Simulation summary

[r²SCAN] Ca4In3Ga (P4/mmm): cell volume per atom = 27 A^3/atom
[r²SCAN] La8Cu2Zn (C2/m): cell volume per atom = 30 A^3/atom
[r2SCAN+rVV10] Li2UI6 (P-31m): cell volume per atom = 36 A^3/atom
[r²SCAN] ScZnAl (Imma): cell volume per atom = 17 A^3/atom
[r²SCAN] Sc3Co2 (C2/m): cell volume per atom = 18 A^3/atom
[r2SCAN+rVV10] Na2UBr6 (P-31m): cell volume per atom = 32 A^3/atom; vs measured: Na2UBr6 (P-3m1): volume = 33.07 Å³/atom (diffraction)
[r²SCAN] Cs2CrTe3O12 (R-3m): cell volume per atom = 14 A^3/atom
[r2SCAN+rVV10] Fr2PuBr6 (Fm-3m): cell volume per atom = 37 A^3/atom
[r2SCAN+rVV10] AuSn3Te4 (R3m): cell volume per atom = 31 A^3/atom
[r²SCAN] CaY2Sc (R3m): cell volume per atom = 33 A^3/atom
[r²SCAN] Tl6Si2O7 (P-3): cell volume per atom = 22 A^3/atom
[r2SCAN+rVV10] C11H10N4O3S2 (P-1): cell volume per atom = 10 A^3/atom
[r²SCAN] Sr2Ir4Ga3Sn (P-4m2): cell volume per atom = 20 A^3/atom
[r²SCAN] Y4CTe2Se (P2/m): cell volume per atom = 25 A^3/atom
[r²SCAN] CrFeRh6 (P4/mmm): cell volume per atom = 14 A^3/atom
[r²SCAN] Ba2Zn2Si3 (Cmcm): cell volume per atom = 24 A^3/atom
[r²SCAN] AgZnGa3 (Cmcm): cell volume per atom = 18 A^3/atom
[r2SCAN+U] CaGe2VO7 (C2): cell volume per atom = 12 A^3/atom
[r²SCAN] LaNiRhP2 (P4/nmm): cell volume per atom = 16 A^3/atom
[r²SCAN] YPd15Sb4 (P4/mmm): cell volume per atom = 16 A^3/atom
[r²SCAN] La11Ni4Sn6 (C2/m): cell volume per atom = 30 A^3/atom
[r²SCAN] SrSeO4 (Cmce): cell volume per atom = 16 A^3/atom; vs measured: SrSeO4 (P21/c): volume = 14.52 Å³/atom (diffraction)
[r²SCAN] Li3NpV2Se6 (P-1): cell volume per atom = 20 A^3/atom
[r²SCAN] CoInZrSe3 (Cmcm): cell volume per atom = 23 A^3/atom